WC predicts that the (11-20) surface of Al2CTe in R3m (5.4 Å film) (remark: doubtful: the gap is so narrow that the bands may be crossed or inverted) has a calculated smallest direct gap of 0.097 eV.

HSE06@PBE predicts that the (10-10) 4H-silicon carbide surface (H-passivated thin film, t = 5.3 Å) has a calculated smallest direct gap of 4.214 eV. As measured, bulk SiC (3C, F-43m) has a smallest direct gap of 6.0 eV (298 K).

HSE06@PBE predicts that a two-dimensional crystal of Mo2S3Se in No. 8 (layer count 2) has a calculated smallest direct gap of 1.821 eV.

DFT (PBE) gives the (010) GaCuSeTe surface in No. 9 (thickness t = 8.2 Å) a calculated smallest direct gap of 1.140 eV. Experiment gives GaCuSeTe (I-42d) a band gap of 1.5 eV (film, optical transmittance and reflectance).

PW91 predicts that zirconium silicate (ZrSiO4) in No. 216 has a calculated smallest direct gap of 5.216 eV.

PBE0@PBE gives lithium niobate (LiNbO3) in No. 15 a calculated smallest direct gap of 6.371 eV. As measured, LiNbO3 (R3c) has a smallest direct gap of 4.0 eV (single crystal, 298 K, direct transition).

HSE06@PBE gives the (010) surface of SrCl2 in Pnnm (10.0 Å film) a calculated smallest direct gap of 6.424 eV. In experiments on bulk SrCl2 (Fm-3m), the band gap is 7.5 eV.

SCAN predicts that the (100) facet of rubidium germanium chloride (RbGeCl3) in No. 11 (thickness t = 21.9 Å) has a calculated smallest direct gap of 4.075 eV. Experiment gives bulk RbGeCl3 (P21/m) an optical gap of 3.9 eV (powder, UV-visible absorption edge).

HSE06 hybrid DFT gives the (11-20) surface of MgZrN2 in R-3m (4.8 Å film) a calculated smallest direct gap of 0.888 eV.

r²SCAN+rVV10 gives a two-dimensional crystal of Hf4Se3S5 in No. 8 (1 monolayer) a calculated smallest direct gap of 1.025 eV.

DFT (PBEsol) predicts that the (11-20) Al2AsBi surface in No. 160 (thickness t = 4.3 Å) has a calculated smallest direct gap of 1.702 eV.

DFT-LDA gives the (100) InScN2 surface in No. 12 (thickness t = 20.4 Å) a calculated smallest direct gap of 2.069 eV.